DFT results

Within DFT-LDA, Zr₃Nb₂Se₁₀ in C2/m is found to have a density of states within about 0.4 eV of the Fermi level of 0.379 states/eV per atom. Ti₃GaC in Pm3̄m ((001) biaxial strain, ε = -1.5%) was studied in HSE06 hybrid DFT, where its calculated band gap equals 0.0 eV. Pb3MgS4 in P4/mmm (+3% biaxial strain in the (001) plane) was studied in r2SCAN meta-GGA, where its volume equals 26 Å³/atom. Within mBJ, KAg₃CdC₆N₆ in P312 ((0001) biaxial strain, ε = +1%) is found to have a mean electron effective mass of 0.81 m_e. In experiments on CrSi2 (P6422), the highest zone-centre phonon is 456 cm⁻¹ (single crystal, 295 K, circularly polarised Raman). chromium disilicide in P4/mmm was studied in MACE-MPA-0 (machine-learned potential) (remark: not the ground state; without LO-TO splitting), where its highest zone-center phonon frequency equals 362 cm-1. Within GGA-PBEsol, CrMnAs2 in Pmn21 (+0.5% biaxial strain in the (100) plane) is found to have a lattice constant a of 3.226 Å, a lattice constant b of 5.590 Å, a lattice constant c of 6.141 Å, a density of 7.700 g/cm³, a mean distance to the nearest neighbour of 2.364 Å and a shortest distance from Cr to its first shell of neighbours of 2.363 Å. V3Ir2 in P4/mmm was studied in PET-OMat-S (machine-learned potential), where its lowest optical phonon at the zone centre (negative if imaginary) equals 50.75 cm⁻¹. Within GGA-PBEsol, ZrV₂O₆ in Cm (↑↑↓ spin order) is found to have a net magnetic moment of 0.1 μB/atom.